DFT results

| Compound | Space group | Functional | Result | experimental value |
|---|---|---|---|---|
| Au4MnS4 | I-42m | r2SCAN | density 8.421 g/cm³; mean distance to the nearest neighbour 2.475 Å; lattice constant a 5.765 Å; lattice constant c 11.52 Å; mean distance from the S site to its 5 nearest neighbours 2.497 Å | - |
| Ag2Au6GeSb | C2 | PBEsol | density 14.92 g/cm³; mean distance to the nearest neighbour 2.866 Å; lattice constant a 5.012 Å; lattice constant b 14.74 Å; lattice constant c 5.030 Å; β of the conventional cell 107.5 ° | - |
| cubic Ti<sub>2</sub>MnFe | Pm-3m | PBEsol | density 6.839 g/cm³; mean distance to the nearest neighbour 2.534 Å; lattice constant a 5.854 Å | - |
| UAsTe | P4/nmm | PBEsol | density 10.21 g/cm³; mean distance to the nearest neighbour 2.968 Å; lattice constant a 4.075 Å; lattice constant c 8.632 Å; mean distance from the Te site to its 5 nearest neighbours 3.115 Å | a = 4.167, c = 8.764 Å (diffraction); UAsTe (UGeTe type, I4/mmm): density = 9.836 g/cm³ (X-ray diffraction) |